At the r2SCAN level, cubic Sm$_3$Er$_3$Tl$_2$ (space group Im$\bar{3}$m) (remark: 4f moments left out) shows a magnetic moment of 0.38 μB/atom.

At the r2SCAN+rVV10 level, rhombohedral HgCl$_2$ (space group R$\bar{3}$m) shows a cell volume per atom of 25.4 Å3/atom. When HgCl2 (Pnma) is measured, the volume is 27.37 Å³/atom (diffraction).